Calculated properties

crystal, symmetry, case, functional, result, experiment
silver gallium diselenide, "Ama2, orthorhombic", -, GGA-PBEsol, ΔEf -0.35 eV atom⁻¹, "AgGaSe2 (I-42d): formation enthalpy -239.4 kJ/mol (298 K, EMF)"
InGaS3, "P61, hexagonal", "ε_[0001] = -3%, uniaxial", WC, theoretical Eg^dir 2.108 eV, unstrained InGaS3 (P61): band gap 2.73 eV (imaging spectroscopic ellipsometry)
half-Heusler ScNiSb, -, -, PET-OMat-S (machine-learned potential), V/N 18.9 Å³/atom, -
Sr4Al5Sn, "Amm2, orthorhombic", -, WC, density of electronic states g(E) within roughly 0.2 eV on either side of the Fermi level 0.528 states/eV per atom, -